DFT results

Calculations on CSe (#62) with HSE06+D3 yield a lattice constant a of 8.404 angstrom, a unit-cell edge length b of 7.029 angstrom, a unit-cell parameter c of 4.473 angstrom, a mass per unit volume of 2.287 g/cm^3, a mean nearest-neighbour (NN) spacing of 1.659 angstrom and a shortest Se–neighbor distance in the first coordination shell of 1.659 angstrom.
With PBEsol, we obtain for Ti6CrSb2 (Amm2) (+1% uniaxial strain along [001]) a lattice constant a of 3.373 angstrom, a unit-cell edge length b of 12.51 angstrom, a unit-cell parameter c of 7.329 angstrom, a mass per unit volume of 6.257 g/cm^3, a mean nearest-neighbour (NN) spacing of 2.629 angstrom and a shortest Sb–neighbor distance in the first coordination shell of 2.820 angstrom.
With r²SCAN+D3(BJ), we obtain for C5H7N3O3 (P21/c) (at 2 GPa) (remark: doubtful: two programs disagree under rVV10) a lattice constant a of 3.706 angstrom and a unit-cell edge length b of 15.05 angstrom.
With r2SCAN, we obtain for Sr4CaS5 (#139) a lattice constant a of 4.236 angstrom, a unit-cell parameter c of 29.89 angstrom, a mass per unit volume of 3.410 g/cm^3 and a mean nearest-neighbour (NN) spacing of 2.948 angstrom.
Measurements on PtNi3 (Pm-3m) find a = 3.65 Å (L1_2). With PBEsol, we obtain for L12 PtNi3 a lattice constant a of 3.599 angstrom, a mass per unit volume of 13.22 g/cm^3, a mean nearest-neighbour (NN) spacing of 2.545 angstrom, a shortest Ni–neighbor distance in the first coordination shell of 2.545 angstrom and a longest center-to-vertex distance in the Ni coordination polyhedron of 2.545 angstrom.
In the lab, CrN (B1, Fm-3m) shows a density of 6.1 g/cm³ (X-ray density). Calculations on CrN (#139) with PBEsol yield a lattice constant a of 2.888 angstrom, a unit-cell parameter c of 4.064 angstrom, a mass per unit volume of 6.470 g/cm^3 and a mean nearest-neighbour (NN) spacing of 2.032 angstrom.
With r2SCAN, we obtain for Ru6Al4SiGe (#12) (+1% uniaxial strain parallel to [100]) a lattice constant a of 8.493 angstrom, a unit-cell edge length b of 5.924 angstrom, a unit-cell parameter c of 6.626 angstrom, a mass per unit volume of 8.574 g/cm^3, a mean nearest-neighbour (NN) spacing of 2.542 angstrom and a shortest Si–neighbor distance in the first coordination shell of 2.499 angstrom.
With PBEsol, we obtain for Hf4FeZn3 (#123) (spin polarization neglected) a lattice constant a of 3.186 angstrom, a unit-cell parameter c of 13.11 angstrom, a mass per unit volume of 12.05 g/cm^3 and a mean nearest-neighbour (NN) spacing of 2.769 angstrom.
Calculations on CoPdNi2Si4 (Pm) (-3% biaxial strain in the (001) plane) with r2SCAN yield a lattice constant a of 5.132 angstrom, a unit-cell edge length b of 3.162 angstrom, a unit-cell parameter c of 5.971 angstrom, a mass per unit volume of 6.772 g/cm^3, a mean nearest-neighbour (NN) spacing of 2.274 angstrom and a shortest Si–neighbor distance in the first coordination shell of 2.212 angstrom.
Calculations on Ca3ZnO (#221) with r2SCAN yield a lattice constant a of 4.803 angstrom, a mass per unit volume of 3.021 g/cm^3 and a mean nearest-neighbour (NN) spacing of 2.601 angstrom.
Calculations on FePtF6 (#163) (spin polarization neglected) with PBEsol yield a lattice constant a of 4.765 angstrom, a unit-cell parameter c of 8.972 angstrom, a mass per unit volume of 6.871 g/cm^3 and a mean nearest-neighbour (NN) spacing of 1.876 angstrom.
Experiment gives Zn2SiO4 (I-42d) a = 7.007, c = 6.464 Å (diffraction structure refinement). Experiment gives Zn2SiO4 (willemite, R-3) a density of 4 g/cm³. Calculations on Zn2SiO4-II with PBEsol yield a lattice constant a of 7.033 angstrom, a unit-cell parameter c of 6.437 angstrom, a mass per unit volume of 4.648 g/cm^3, a mean nearest-neighbour (NN) spacing of 1.737 angstrom, a shortest Zn–neighbor distance in the first coordination shell of 1.960 angstrom and a longest center-to-vertex distance in the Zn coordination polyhedron of 1.964 angstrom.